First-principles data

compound, symmetry, case, theory, remark, calculated E_gap [eV], observed
Pt8PdCu2, C2/m, "(001) slab, t_film = 11.8 Å", HSE06, -, 0.0, -
BaY2S3, P-3m1, -, r2SCAN, -, 0.0, -
W3RuIr2, P4/mmm, "(101) slab, t_film = 5.4 Å", r2SCAN, -, 0.0, -
V5Mo4Rh, P4/mmm, "(110) surface, 6.4 Å film", HSE12, -, 0.0, -
Mg4In5Ga, P4/mmm, "(110) slab, t_film = 9.1 Å", HSE12s, -, 0.0, -
La3Ru2Cu4, C2/m, "(010) slab, t_film = 6.3 Å", HSE06, -, 0.0, -
NaBGeO4, I-4, "(100) slab, t_film = 12.1 Å", HSE06, -, 4.0, -
AsP, P3m1, "sheet, 4 layers", LDA, doubtful: the gap is so narrow that the bands may be crossed or inverted, 0.1, "bulk AsP (alloy, Cmce): band gap = 0.23 eV (FTIR absorption)"